DFT results

compound & space group & case & theory & remark & result & lab value \\
\hline
TlPbF₃ & R3c & - & r2SCAN+rVV10 & - & ΔH_f -2.27 eV/atom & - \\
K₂Ca₃Ge₈ & C2/m & - & r2SCAN & - & ΔH_f -0.19 eV/atom & - \\
BaB4O7 & Pmn21 & - & G0W0 with the Bethe-Salpeter equation (from r2SCAN) & estimated for the indirect exciton, with the direct one at 9.42 eV & calculated optical gap E_opt from G_0W_0 plus the Bethe-Salpeter equation 9.02 eV & - \\
KYPt₂As₂ & P6₃/mmc & - & r2SCAN & - & ρ_calc 7.89 g cm⁻³; cohesive energy 4.66 eV/atom; DOS at the Fermi level 0.53 per eV per atom & - \\
wurtzite manganous oxide & - & start: HSE06 & G0W0@HSE06 & - & HSE06+G0W0 band gap 2.63 eV; G0W0/HSE06 lowest spin-allowed direct bandgap 2.67 eV; CBM exchange splitting (G0W0, HSE06 starting point) 0.00 eV; exchange splitting of the valence band maximum from G0W0 on top of HSE06 0.00 eV & MnO (Fm-3m): band gap 3.7 eV \\
Zr₂Ni₃Be₁₄ & R3̄m & - & r2SCAN & - & volume 9.9 Å³/atom & - \\
Gd₂RuC₂Br & Amm2 & - & r2SCAN+rVV10 & - & site magnetic moment (max.) 7.03 μ_B; saturation magnetization 1.50 T; absolute value of the spin polarization at E_F 0.0 %; energy advantage of parallel spin alignment over the best alternative arrangement 5 meV per magnetic atom & - \\
CuGeSeI & P3m1 & - & r2SCAN+rVV10 & - & ρ_calc 5.33 g cm⁻³; energy relative to the most stable decomposition products 99 meV atom⁻¹; cohesive energy 3.25 eV/atom & - \\
CrTiS₂ & P3̄m1 & - & PBE & - & ΔH_f -0.98 eV/atom & - \\
RbNa₂AuO₂ & Pnnm & - & PBE & - & volume 19.9 Å³/atom & volume 18.90 Å³/atom (diffraction) \\
Li₃ScO₃ & Pm3̄m & - & GW (G0W0@r2SCAN) & - & calculated electronic band gap 4.10 eV & - \\
Ti₂Fe₃Sb₂ & R3m & - & r2SCAN+rVV10 & - & magnetization M 0.00 Bohr magnetons per atom & - \\
Ba2HfO4 & I4/mmm & - & r2SCAN & - & ρ_calc 7.34 g cm⁻³; cohesive energy 6.54 eV/atom & - \\
CuAlSi₂N₄ & Pc & - & r2SCAN & - & volume 9.9 Å³/atom & - \\
LiGe2VO6 & C2/c & - & r2SCAN+U+rVV10 & - & volume 10.6 Å³/atom & LiGe2VO6 (P21/c): volume 11.04 Å³/atom (diffraction) \\
ullmannite-type IrSbSe & P213 & - & PBE & - & ρ_calc 10.61 g cm⁻³; energy relative to the most stable decomposition products -96 meV atom⁻¹; cohesive energy 4.66 eV/atom & density 11.04 g/cm³ (pyrite type, 298 K, ordered, X-ray density) \\